{"formula": "CsRh6Te2", "sg": "P4/mmm, no. 123", "xc": "r2SCAN+rVV10", "remark": "the magnetic order is undecided", "max. atomic moment [μB]": 1.05, "saturation magnetization [T]": 0.00, "magnitude of the spin polarization at the Fermi level [%]": 0.00, "ferromagnetic stabilization energy relative to the lowest competing magnetic order [meV per magnetic atom]": -1}
{"formula": "Mn3AlN", "sg": "Pm-3m, no. 221", "xc": "r2SCAN+rVV10", "max. atomic moment [μB]": 2.88, "saturation magnetization [T]": 0.00, "magnitude of the spin polarization at the Fermi level [%]": 0.00, "ferromagnetic stabilization energy relative to the lowest competing magnetic order [meV per magnetic atom]": -69}
{"formula": "Hg3Cd8MoTe8Se4", "sg": "Cm, no. 8", "xc": "r2SCAN+rVV10", "remark": "the magnetic order is undecided", "max. atomic moment [μB]": 2.54, "saturation magnetization [T]": 0.06, "ferromagnetic stabilization energy relative to the lowest competing magnetic order [meV per magnetic atom]": -2}
{"formula": "V2CH2", "sg": "C2/m, no. 12", "xc": "r2SCAN", "max. atomic moment [μB]": 0.60, "saturation magnetization [T]": 0.00, "magnitude of the spin polarization at the Fermi level [%]": 0.00, "ferromagnetic stabilization energy relative to the lowest competing magnetic order [meV per magnetic atom]": -8.2}
{"formula": "V2Ge2N", "sg": "P63/mmc, no. 194", "xc": "r2SCAN", "max. atomic moment [μB]": 0.69, "saturation magnetization [T]": 0.00, "magnitude of the spin polarization at the Fermi level [%]": 0.00, "ferromagnetic stabilization energy relative to the lowest competing magnetic order [meV per magnetic atom]": -5}
{"formula": "VAlB4", "sg": "Cmcm", "xc": "r2SCAN", "max. atomic moment [μB]": 0.81, "saturation magnetization [T]": 0.00, "magnitude of the spin polarization at the Fermi level [%]": 0.00, "ferromagnetic stabilization energy relative to the lowest competing magnetic order [meV per magnetic atom]": -47}
{"formula": "Li4Mg7Co2Ni12Cu4Bi16", "sg": "R-3m, no. 166", "xc": "r2SCAN", "max. atomic moment [μB]": 1.19, "saturation magnetization [T]": 0.00, "magnitude of the spin polarization at the Fermi level [%]": 0.00, "ferromagnetic stabilization energy relative to the lowest competing magnetic order [meV per magnetic atom]": -10}
{"formula": "Ra4RuO6", "sg": "I4/mmm, no. 139", "xc": "r2SCAN", "remark": "the magnetic order is undecided", "max. atomic moment [μB]": 1.16, "saturation magnetization [T]": 0.12, "magnitude of the spin polarization at the Fermi level [%]": 91, "ferromagnetic stabilization energy relative to the lowest competing magnetic order [meV per magnetic atom]": 0.0}
{"formula": "FePt8", "sg": "I4/mmm", "xc": "r2SCAN", "max. atomic moment [μB]": 3.58, "saturation magnetization [T]": 0.51, "magnitude of the spin polarization at the Fermi level [%]": 4, "ferromagnetic stabilization energy relative to the lowest competing magnetic order [meV per magnetic atom]": 44}
{"formula": "K3Cr2V2F13", "sg": "I4/mmm, no. 139", "xc": "r2SCAN", "remark": "the magnetic order is undecided", "max. atomic moment [μB]": 2.34, "saturation magnetization [T]": 0.00, "magnitude of the spin polarization at the Fermi level [%]": 0.00, "ferromagnetic stabilization energy relative to the lowest competing magnetic order [meV per magnetic atom]": -9}
{"formula": "Co3SbTe3Se2", "sg": "P21", "xc": "r2SCAN", "max. atomic moment [μB]": 0.96, "saturation magnetization [T]": 0.13, "magnitude of the spin polarization at the Fermi level [%]": 100, "ferromagnetic stabilization energy relative to the lowest competing magnetic order [meV per magnetic atom]": 54}
{"formula": "LiCa3RuO6", "sg": "R-3c, no. 167", "xc": "r2SCAN", "max. atomic moment [μB]": 1.54, "saturation magnetization [T]": 0.00, "ferromagnetic stabilization energy relative to the lowest competing magnetic order [meV per magnetic atom]": -38}
{"formula": "NpB2C", "sg": "R-3m, no. 166", "experiment": "ordered moment = 1.05 μB (for Np, 4 K, 237Np Mössbauer spectroscopy)", "xc": "r2SCAN", "max. atomic moment [μB]": 3.07, "saturation magnetization [T]": 0.00, "magnitude of the spin polarization at the Fermi level [%]": 0.00, "ferromagnetic stabilization energy relative to the lowest competing magnetic order [meV per magnetic atom]": -44}
{"formula": "AgF2", "sg": "R-3m, no. 166", "experiment": "AgF2 (orthorhombic, Pbca): ordered moment = 0.66 μB (for Ag, 4.2 K)", "xc": "r2SCAN", "remark": "the magnetic order is undecided", "max. atomic moment [μB]": 0.58, "saturation magnetization [T]": 0.29, "ferromagnetic stabilization energy relative to the lowest competing magnetic order [meV per magnetic atom]": 4}
{"formula": "Gd2Pt2O7", "sg": "Fd-3m", "xc": "BEEF-vdW", "max. atomic moment [μB]": 6.80, "saturation magnetization [T]": 0.00, "ferromagnetic stabilization energy relative to the lowest competing magnetic order [meV per magnetic atom]": -4}
{"formula": "MgNiO2", "sg": "I4/mmm, no. 139", "xc": "HSE06", "max. atomic moment [μB]": 1.70, "saturation magnetization [T]": 0.00, "ferromagnetic stabilization energy relative to the lowest competing magnetic order [meV per magnetic atom]": -81}
{"formula": "Hg10GeTcSe4S8", "sg": "P1, no. 1", "xc": "r2SCAN+rVV10", "max. atomic moment [μB]": 2.96, "saturation magnetization [T]": 0.00, "ferromagnetic stabilization energy relative to the lowest competing magnetic order [meV per magnetic atom]": -23}
{"formula": "UNTe", "sg": "P4/nmm", "xc": "r2SCAN", "max. atomic moment [μB]": 1.40, "saturation magnetization [T]": 0.33}
{"formula": "AgMg15O16", "sg": "I4/mmm, no. 139", "xc": "r2SCAN", "remark": "the magnetic order is undecided", "max. atomic moment [μB]": 0.46, "saturation magnetization [T]": 0.04, "ferromagnetic stabilization energy relative to the lowest competing magnetic order [meV per magnetic atom]": -1}
{"formula": "NaPb12MoS14", "sg": "R-3, no. 148", "xc": "r2SCAN+rVV10", "remark": "the magnetic order is undecided", "max. atomic moment [μB]": 2.05, "saturation magnetization [T]": 0.05, "ferromagnetic stabilization energy relative to the lowest competing magnetic order [meV per magnetic atom]": 1}
{"formula": "K3NiO2", "sg": "P41212, no. 92", "xc": "r2SCAN", "remark": "the magnetic order is undecided", "max. atomic moment [μB]": 0.81, "saturation magnetization [T]": 0.09, "ferromagnetic stabilization energy relative to the lowest competing magnetic order [meV per magnetic atom]": 0.0}
{"formula": "MnSn2O6", "sg": "P42/mnm, no. 136", "xc": "r2SCAN+U", "max. atomic moment [μB]": 2.67, "saturation magnetization [T]": 0.35, "ferromagnetic stabilization energy relative to the lowest competing magnetic order [meV per magnetic atom]": 4}
{"formula": "Mg5Cd2NiO8", "sg": "P4/mmm, no. 123", "xc": "r2SCAN+U", "max. atomic moment [μB]": 1.65, "saturation magnetization [T]": 0.00, "ferromagnetic stabilization energy relative to the lowest competing magnetic order [meV per magnetic atom]": -82}
{"formula": "Mn3Ir", "sg": "P63/mmc", "experiment": "Mn3Ir (L12 (AuCu3 type), Pm-3m): ordered moment = 2.6 μB (for Mn)", "xc": "r2SCAN", "max. atomic moment [μB]": 3.75, "saturation magnetization [T]": 0.83, "magnitude of the spin polarization at the Fermi level [%]": 33, "ferromagnetic stabilization energy relative to the lowest competing magnetic order [meV per magnetic atom]": -333}